First-principles data

ordered W$_{0.625}$Mo$_{0.375}$ [R32] by GGA-PBEsol (remark: without LO-TO splitting) -> maximum zone-center phonon frequency (no LO-TO splitting) 278 cm^-1
YGaN$_2$ [P$\bar{4}$m2], under biaxial strain of -2% in the (001) plane by GGA-PBEsol -> speed of sound (longitudinal, polycrystalline) 5.774 km s⁻¹, transverse sound velocity v$_t$ of the polycrystalline aggregate 2.191 km s⁻¹, elastic Debye temperature θ$_D$ 305.3 K
ordered Mg$_{0.5}$Zn$_{0.5}$O [P$\bar{6}$m2], under biaxial strain of -3% in the (0001) plane by GGA-PBEsol -> hole effective mass m$_h$* harmonically averaged over directions 1.000 mₑ, Voigt–Reuss–Hill shear modulus 47.00 GPa, Young's modulus E in the Hill approximation 128.4 GPa, elastic stiffness c11 251.9 GPa, elastic stiffness c12 205.5 GPa
InAg$_2$Sb [P$\bar{6}$m2] by GGA-PBEsol -> bulk modulus B$_0$ 76 GPa
tetragonal rutile SnO$_2$, at 12 GPa by GGA-PBEsol -> hole effective mass m$_h$* harmonically averaged over directions 1.313 mₑ
NaNCO [R3m] by vdW-DF-C09 -> hole effective mass m$_h$* harmonically averaged over directions 2.268 mₑ
ordered Cd$_{0.5}$Zn$_{0.5}$S [P$\bar{4}$m2] by GGA-PBEsol -> volume per atom 21.7 Å³/atom
D019 ZrNi$_3$ [P6$_3$/mmc] by GGA-PBE (remark: doubtful: it includes the strain energy of another functional's geometry) -> heat of formation -0.47 eV/atom
InGaAlN$_3$ [P3m1], under biaxial strain of -0.8% in the (0001) plane by GGA-PBE -> volume per atom 12.7 Å³/atom
delafossite AgInO$_2$, under biaxial strain of -0.5% in the (0001) plane by GGA-PBEsol -> bulk modulus B$_0$ 128 GPa
NiMo [Pm-3m] by GGA-PBE -> heat of formation 0.28 eV/atom
rock-salt LiCl [Fm-3m], at 5 GPa by GW (G0W0@PBE) -> calculated band-gap energy 9.38 eV; vs experiment: LiCl (Fm-3m) at ambient pressure: band gap 9.4 eV